When In2TlAl2Sb5 (Imm2) (at 3 GPa) is calculated with r2SCAN0, the theoretical direct band gap is 1.637 eV.
When CaY2O4 (Cmcm) is calculated with DFT (r2SCAN), the theoretical direct band gap is 3.804 eV.
When RbCsI₂O₆ (Pm) is calculated with hybrid DFT (HSE06), the theoretical direct band gap is 4.317 eV.
When AgPb₂Br₅ (C2/c) is calculated with hybrid DFT (HSE06), the theoretical direct band gap is 3.076 eV.
In the lab, unstrained Bi2OS2 (tetragonal layered, CeOBiS2 type, P4/nmm) shows a band gap of 0.99 eV (powder, diffuse reflectance). We ran mBEEF on Bi₂OS₂ (P4/nmm) ((001) in-plane biaxial strain of +3%) and found that its theoretical direct band gap is 1.092 eV.
When SiCl₃ (R3̄) (under 4 GPa) is calculated with DFT-LDA, the theoretical direct band gap is 4.573 eV.
Experiment gives In2S3 (β, I41/amd) a smallest direct gap of 2.03 eV (300 K, optical). When gamma-indium(III) sulfide is calculated with hybrid DFT (HSE06), the theoretical direct band gap is 1.986 eV.
We ran HISS+SOC on ZnInGaSnN4 (Pm) and found that its theoretical direct band gap is 1.550 eV.
When Pt₃TeS₅ (Cm) (+3% axial strain in the [010] direction) is calculated with BEEF-vdW (remark: doubtful: it relaxed to a cell whose proportions differ from the given one's by over 8%), the theoretical direct band gap is 0.451 eV.
When Ag2CdI4 (I-42m) (+2.4% biaxial strain in the (100) plane) is calculated with hybrid DFT (HSE06), the theoretical direct band gap is 2.900 eV, the strain energy is 1.835 meV atom⁻¹ and the half-trace of the in-plane stress tensor (compression negative) is 0.299 GPa.
When CuGa₃As₂Te₂ (P4̄m2) ((110) in-plane biaxial strain of +1%) is calculated with hybrid DFT (HSE06), the theoretical direct band gap is 0.852 eV.
In experiments on unstrained HfO2 (monoclinic, P21/c), the smallest direct gap is 5.61 eV (powder, 300 K, diffuse reflectance). When monoclinic HfO2 (P21/c) (+2.25% shear strain between [001] and [010]) is calculated with GW (G0W0@r2SCAN), the theoretical direct band gap is 5.916 eV.